Simulation summary

Q: What does hybrid DFT (HSE06) give for wurtzite InN (P63mc)?
A: The computed lowest direct bandgap is 0.696 eV.
In experiments on it, the band gap is 0.7 eV (photoluminescence).

Task: estimate the SCAN result for Li2AuCu3 (P4/mmm) (at the lattice parameters of Pd2AuCu3).
Answer: near-Fermi-level density of states (DOS, window half-width ≈ 0.2 eV) 0.297 states/eV per atom